How well do first-principles methods describe aragonite-type NdBO3?

Static dielectric constant. Calculations give 13.5 with DFT-r2SCAN. In the lab it is 11 (ceramic, at microwave frequency).

Volume. Calculations give 11.74 Å³/atom with DFT-r2SCAN, 12.03 Å³/atom with DFT-PBE and 11.6 Å³/atom with r²SCAN+rVV10. Experiment gives 11.73 Å³/atom (diffraction).